First-principles data

## B2 MoTa
GGA-PBEsol results
length of lattice vector a: 3.196 Å
density ρ: 14.09 g/cm3
avg. NN distance r_NN: 2.768 Å

## Al2GaP3 (I-4m2, No. 119)
GGA-PBEsol results
length of lattice vector a: 3.865 Å
unit cell dimension c: 16.36 Å
density ρ: 2.945 g/cm3
avg. NN distance r_NN: 2.364 Å

## YKS2 (R-3m, No. 166), biaxially strained by -0.75% in the (0001) plane
GGA-PBEsol results
length of lattice vector a: 3.961 Å
unit cell dimension c: 21.82 Å
density ρ: 3.228 g/cm3
avg. NN distance r_NN: 2.831 Å
shortest bond length from S to its first coordination sphere: 2.728 Å
maximum first-shell S–neighbour separation r_max: 2.728 Å
expt.: unstrained YKS2 (α-NaFeO2 type, R-3m): a = 4.022, c = 21.85 Å

## AlNaSi (P4/nmm, No. 129), biaxially strained by +2% in the (001) plane
GGA-PBEsol results
length of lattice vector a: 4.188 Å
unit cell dimension c: 7.214 Å
density ρ: 2.049 g/cm3
avg. NN distance r_NN: 2.750 Å
shortest bond length from Na to its first coordination sphere: 3.097 Å
maximum first-shell Na–neighbour separation r_max: 3.563 Å
expt.: unstrained AlNaSi (P4/nmm): a = 4.135, c = 7.379 Å (diffraction)

## Ta2Si (I4/mcm, No. 140), biaxially strained by +1% in the (110) plane
GGA-PBEsol results
length of lattice vector a: 6.146 Å
unit cell dimension c: 5.090 Å
density ρ: 13.48 g/cm3
avg. NN distance r_NN: 2.601 Å
shortest bond length from Ta to its first coordination sphere: 2.617 Å
maximum first-shell Ta–neighbour separation r_max: 3.280 Å
expt.: unstrained Ta2Si (Al2Cu type, tetragonal, I4/mcm): a = 6.157, c = 5.039 Å; unstrained Ta2Si (tetragonal, I4/mcm): density 13.54 g/cm³ (X-ray density)

## ScAlN2 (P3m1), -3% biaxial strain in the (0001) plane
GGA-PBEsol results
length of lattice vector a: 3.228 Å
unit cell dimension c: 5.297 Å
density ρ: 3.473 g/cm3
avg. NN distance r_NN: 1.927 Å
shortest bond length from Al to its first coordination sphere: 1.883 Å
maximum first-shell Al–neighbour separation r_max: 1.943 Å

## Zn2CaSb2 (P-3m1, No. 164)
r²SCAN results
length of lattice vector a: 4.444 Å
unit cell dimension c: 7.469 Å
density ρ: 5.385 g/cm3
avg. NN distance r_NN: 2.794 Å
expt.: a = 4.441 Å

## B2 MgLa (Pm-3m)
GGA-PBEsol results
length of lattice vector a: 3.909 Å
density ρ: 4.538 g/cm3
avg. NN distance r_NN: 3.385 Å
shortest bond length from La to its first coordination sphere: 3.385 Å
maximum first-shell La–neighbour separation r_max: 3.385 Å
expt.: a = 3.965 Å (CsCl type, 298 K)

## α-Sn (Fd-3m), -1% uniaxial strain along [111]
GGA-PBEsol results
length of lattice vector a: 6.531 Å
density ρ: 5.662 g/cm3
avg. NN distance r_NN: 2.822 Å
shortest bond length from Sn to its first coordination sphere: 2.822 Å
maximum first-shell Sn–neighbour separation r_max: 2.830 Å
average transverse strain: 0.269 %
expt.: unstrained Sn (diamond cubic, Fd-3m): a = 6.491 Å (phase stable below 13.2 C); unstrained Sn (gray tin, Fd-3m): density 5.765 g/cm³

## rutile-type OsO2
GGA-PBEsol results
length of lattice vector a: 4.455 Å
unit cell dimension c: 3.180 Å
density ρ: 11.69 g/cm3
avg. NN distance r_NN: 1.946 Å
expt.: a = 4.51, c = 3.19 Å (tetragonal), density 11.37 g/cm³ (tetragonal, 294 K)

## wurtzite InN (P63mc), +1.5% biaxial strain in the (0001) plane
GGA-PBEsol results
length of lattice vector a: 3.584 Å
unit cell dimension c: 5.634 Å
density ρ: 6.827 g/cm3
avg. NN distance r_NN: 2.168 Å
shortest bond length from N to its first coordination sphere: 2.168 Å
maximum first-shell N–neighbour separation r_max: 2.169 Å
expt.: unstrained InN (wurtzite, P63mc): a = 3.544, c = 5.718 Å, density 6810 kg/m³ (300 K)

## ordered In0.5Al0.5N (P3m1, No. 156), biaxially strained by +0.8% in the (0001) plane
GGA-PBEsol results
length of lattice vector a: 3.333 Å
unit cell dimension c: 5.429 Å
density ρ: 5.397 g/cm3
avg. NN distance r_NN: 1.960 Å
shortest bond length from In to its first coordination sphere: 2.101 Å
maximum first-shell In–neighbour separation r_max: 2.181 Å

## B2 AlRh (Pm-3m, No. 221), at p = 6 GPa
GGA-PBEsol results
length of lattice vector a: 2.946 Å
density ρ: 8.436 g/cm3
avg. NN distance r_NN: 2.551 Å
shortest bond length from Rh to its first coordination sphere: 2.551 Å
maximum first-shell Rh–neighbour separation r_max: 2.551 Å
ΔV/V: -2.619 %
expt.: AlRh (B2, Pm-3m) at ambient pressure: a = 2.981 Å; AlRh (Pm-3m) at ambient pressure: density 8.1 g/cm³ (X-ray)

## rock-salt ZrC (Fm-3m, No. 225), at p = 8 GPa
GGA-PBEsol results
length of lattice vector a: 4.622 Å
density ρ: 6.943 g/cm3
avg. NN distance r_NN: 2.311 Å
shortest bond length from C to its first coordination sphere: 2.311 Å
maximum first-shell C–neighbour separation r_max: 2.311 Å
ΔV/V: -3.130 %
expt.: ZrC (fcc, Fm-3m) at ambient pressure: a = 4.699 Å (arc-melted, 14.0 wt% C overall (excess carbon), <0.4 wt% O), density 6.46 g/cm³

## B2NP (P-4m2, No. 115), uniaxial strain ε = -1% along [001]
r²SCAN results
length of lattice vector a: 2.908 Å
unit cell dimension c: 4.095 Å
density ρ: 3.194 g/cm3
avg. NN distance r_NN: 1.735 Å
shortest bond length from N to its first coordination sphere: 1.686 Å
maximum first-shell N–neighbour separation r_max: 1.686 Å

## zinc-blende AlP (F-43m, No. 216)
GGA-PBEsol results
length of lattice vector a: 5.469 Å
density ρ: 2.353 g/cm3
avg. NN distance r_NN: 2.368 Å
shortest bond length from Al to its first coordination sphere: 2.368 Å
maximum first-shell Al–neighbour separation r_max: 2.368 Å
expt.: a = 5.467 Å, density 2.42 g/cm³ (zincblende, 298 K)